First-principles data

We ran r²SCANh on AlPSZn [#160] and found that its magnetic moment per atom is 0.00 μB/atom.
When BaGeLi2S4 [#121] is calculated with G0W0 from r²SCAN (with r²SCAN's spin-orbit coupling added), the calculated G0W0+SOC direct band gap is 4.07 eV and the calculated direct QP gap minus fundamental QP gap (G_0W_0, SOC included) is 0.00 eV.
When CoOs3Si4Y2 [#21] is calculated with DFT-r2SCAN, the V/N is 16.2 Å3/atom.
We ran r²SCAN+rVV10 on lithium gallium oxide (LiGaO2) [#141] and found that its V/N is 8.5 Å3/atom. In experiments on LiGaO2 (Pna21), the volume is 10.75 Å³/atom (diffraction).
We ran DFT-r2SCAN on ω-hafnium metal(11-20) and found that its γ_surf is 2.06 J/m2.
We ran r²SCAN+U on HfNiO28Ti12(101) [#12] (on: anion) and found that its E_ads(H) on an anion is -2.92 eV.
We ran DFT-r2SCAN on MoPt2(013) [#71] and found that its WF is 5.06 eV.
When Be2Cl4S3Se3Sn3 [#10] is calculated with DFT-r2SCAN, the r2SCAN-calculated ε_inf is 4.25.
We ran DFT-r2SCAN on LiO4Rb2Ta(110) [#20] and found that its γ_surf is 0.21 J/m2.
We ran r²SCAN+rVV10 on Al5As3S3 [P3m1] and found that its shear modulus G is 18 GPa and its Young's modulus of elasticity is 49 GPa.
We ran DFT-HSE06 on Li2Se2Zn [#115] and found that its calculated band gap is 2.99 eV.
We ran BEEF-vdW, on RPBE's structures on Bi3Rh(001) [#62] (slab: large) and found that its ΔE_OH* (BEEF-vdW) is 0.28 eV, its ΔE_OOH* (BEEF-vdW) is 3.36 eV and its BEEF-vdW adsorption energy of OH relative to that of OOH is -3.08 eV.